Calculated properties

Within DFT-HSE06, Zn3PdGa2Al3 [P-62m] is found to have a volume per atom of 16.2 Å³ per atom.

Within GFN1-xTB (tight binding), C1 Si8 Sn1 [R3m] (3 GPa) is found to have a volume per atom of 19.9 Å³ per atom.

Within DFT-r2SCAN, Ge2 W1 [I4/mmm] (+1.2% (110) biaxial strain) is found to have a volume per atom of 15.4 Å³ per atom.

Within DFT-PBEsol, ScRhCoSi2 [F222] (remark: doubtful: it relaxed to a cell whose proportions differ from the given one's by over 8%) is found to have a volume per atom of 14.3 Å³ per atom.

Within DFT-r2SCAN, Au6 Pb1 Ti1 [C2/m] is found to have a volume per atom of 19.2 Å³ per atom.

Al3 Fe1 Rh2 [P4/mmm] was studied in PET-OMat-S (machine-learned potential), where its volume per atom equals 12.9 Å³ per atom.

Within DFT-r2SCAN, gamma′-Ni3Al [Pm-3m] (-2% biaxial strain in the (001) plane) is found to have a volume per atom of 10.8 Å³ per atom.

As measured, HBr (Cmc21) has a volume of 23.36 Å³/atom (diffraction). HBr phase III was studied in MACE-MPA-0+D3(BJ) (machine-learned potential) (remark: doubtful: it relaxed to a cell whose proportions differ from the given one's by over 8%), where its volume per atom equals 23.8 Å³ per atom.

Within SCAN+rVV10, Ag1 Au1 [R-3m] is found to have a volume per atom of 16.8 Å³ per atom.

Within r2SCAN-L, Au5 Ir3 [P4/mmm] is found to have a volume per atom of 16.6 Å³ per atom.

Fe1 Ga5 Os4 [P4/mmm] (+1.6% (110) biaxial strain) was studied in DFT-PBEsol, where its volume per atom equals 13.6 Å³ per atom.

Fe1 H4 Na2 [I4/mmm] was studied in optB86b-vdW, where its volume per atom equals 9.5 Å³ per atom.

Within BEEF-vdW, B1 S1 [P63mc] is found to have a volume per atom of 11.9 Å³ per atom.

Sc4Ag2ZnAl [R-3m] was studied in r2SCAN+SOC, where its volume per atom equals 19.6 Å³ per atom.

When K1 S2 Sc1 (R-3m) is measured, the volume is 22.76 Å³/atom (292 K, diffraction). Within DFT-r2SCAN, K1 S2 Sc1 [C2] is found to have a volume per atom of 35.4 Å³ per atom.

Experiment gives unstrained Bi1 Te1 (Fm-3m) a volume of 33.85 Å³/atom (diffraction). Within r2SCAN+D3(BJ), Bi1 Te1 [Fm-3m] (-1.5% (001) biaxial strain) is found to have a volume per atom of 32.3 Å³ per atom.